Computed values

Compound & Symmetry & Case & Method & Remark & Conduction band minimum below the vacuum level [eV] & lab value \\
\hline
alpha-cesium chloride(110) slab & - & 5.8 Å film & HSE06@PBE & - & 0.87 & - \\
chalcopyrite AgInS2 & I-42d & (110) surface, 6.3 Å film & r2SCAN & - & 4.18 & - \\
CuPt-ordered InAlP$_{2}$(11-20) slab & R3m, #160 & 8.1 Å film & PBE & - & 4.02 & - \\
SrBiO2Cl & Cmcm & (100) surface, 11.4 Å film & r2SCAN & - & 4.06 & - \\
FeS2 & - & (001) film, about 8 Å thick & PBE & - & 3.99 & - \\
alpha-mercuric iodide & P4$_{2}$/nmc, #137 & 2D slab, 3 layers & r2SCAN+D4 & - & 4.56 & - \\
low cristobalite (silica) & - & (001) face, 8.7 Å film & LDA & - & 3.97 & SiO2 (amorphous): electron affinity = 0.9 eV (298 K) \\
BaNCSCl(010) slab & P2$_{1}$/m, #11 & 11.4 Å film & PBE & - & 1.65 & - \\
Mo$_{2}$S$_{3}$Se & Pmn2$_{1}$, #31 & 2D slab, 1 layer & HSE06@PBE & doubtful & 3.82 & - \\
CaAlAs (calcium aluminum arsenide) & P3m1, #156 & (11-20) face, 9.9 Å film & PBEsol & - & 3.40 & - \\
alpha-gallium nitride(10-10) slab & - & 11.2 Å film & PBE & - & 4.19 & electron affinity = 4.06 eV ((10-10) face, scanning tunnelling spectroscopy in vacuum) \\
Sn$_{2}$STe(010) slab & Cm, #8 & 6.4 Å film & LDA & - & 4.23 & - \\
SnSiGe2 & R3m & (11-20) surface, 8.4 Å film, hydrogen-capped & LDA & - & 3.74 & - \\
GaAlP$_{2}$ (gallium aluminum phosphide) & R3m, #160 & (11-20) face, 3.9 Å film & HSE06@PBE & - & 3.48 & - \\
Hg4CdSeTe4 & R3m & (11-20) surface, 9.1 Å film & PBE+D3(BJ) & - & 4.25 & - \\
W$_{2}$S$_{3}$Se & P2/m, #10 & 2D slab, 1 layer & MS2 & doubtful & 4.00 & - \\